Computed values

Task: estimate the PBE result for RuTiBa2O6 (space group P4/mmm, tetragonal) (remark: doubtful).
Answer: max. atomic spin moment m_s 0.472 μ_B

Q: What does WC give for chromium tribromide (CrBr3) (space group R-3, rhombohedral) (-1.5% axial strain along [1-100] at fixed cross-section)?
A: The max. atomic spin moment m_s is 3.081 μ_B.
As measured, CrBr3 (R-3) has an ordered moment of 2.74 μB (for Cr, extrapolated to 0 K, by neutron diffraction, on a powder).